NaCl-type sodium bromide, ε_biax = +2% in the (111) plane; PET-MAD-S 1.6 (machine-learned potential); strain energy 2.546 meV per atom; mean in-plane stress (negative in compression) 0.757 GPa
A15 Mo3Ge; PBEsol; lattice parameter a 4.908 Å; volumetric mass density 10.12 g/cm³; average nearest-neighbor distance ⟨dNN⟩ 2.527 Å; vs measured: a = 4.932 Å (β-W type), density 9.7 g/cm³ (cubic)
cubic zinc telluride (ZnTe) [F-43m], ε_biax = -3.6% in the (001) plane; revPBE+D3(BJ); average electron effective mass 0.10 m₀; vs measured: unstrained ZnTe (cubic (Td), F-43m): electron mass 0.12 m_e (single crystal)
indium monoantimonide-I; PBEsol0; computed band gap Eg 0.73 eV; vs measured: band gap 0.18 eV (sphalerite, at Γ)
trigonal AuCu2In [P3m1], same cell size and shape as AuAg2In; r2SCAN (remark: doubtful); mean carrier speed at the Fermi energy 9.538 10⁵ m/s
fcc metallic silver, ε_biax = -3% in the (001) plane, all other strains zero; PBEsol; ρph(300 K) in the ab plane 1.340 μΩ-cm; ρph(300 K) along c 1.342 μΩ-cm; λ 0.102; conduction-electron mean free path at 300 K 62.26 nm; vs measured: unstrained Ag (Fm-3m): resistivity 1.59 μΩ cm (bulk), electron–phonon coupling constant 0.13 (recommended thermodynamic lambda); unstrained Ag (cubic, Fm-3m): resistivity 1.59 μΩ cm (293 K)
rhombohedral cadmium dichloride (CdCl2) [R-3m], P = 3 GPa; PBE+D3; computed direct band gap 3.646 eV; vs measured: CdCl2 (R-3m) at ambient pressure: band gap 6.4 eV (single crystal, near-normal-incidence reflectance)
wurtzite aluminium nitride [P63mc], P = 20 GPa; PET-OMAD-S (machine-learned potential); bulk modulus B0 272 GPa; vs measured: AlN (wurtzite, P63mc) at ambient pressure: bulk modulus 210 GPa (derived from measured elastic constants)
TaRuN [P4/nmm]; PBEsol (remark: without LO-TO splitting); highest-frequency Γ mode without LO–TO splitting 580 1/cm
NiAs-type SnCu [P63/mmc], -2% uniaxial strain along [0001]; PBEsol; in-plane ρ0 × λ (⊥ c) 8.405 10⁻¹⁶ Ω m²; product of resistivity and electron mean free path along the c direction 9.847 10⁻¹⁶ Ω m²; strain energy 3.401 meV per atom; uniaxial stress (tension positive) -2.958 GPa
Cu3Sb [Fm-3m]; LDA; D(E) averaged from about 0.2 eV below to about 0.2 eV above EF 0.317 states/eV per atom; mean carrier speed at the Fermi energy 6.622 10⁵ m/s
fluorite-type silicon(IV) oxide [Fm-3m]; MACE-MPA-0 (machine-learned potential); volume per atom 8.0 Å³/atom; vs measured: SiO2 (P3221): volume 12.55 Å³/atom (diffraction)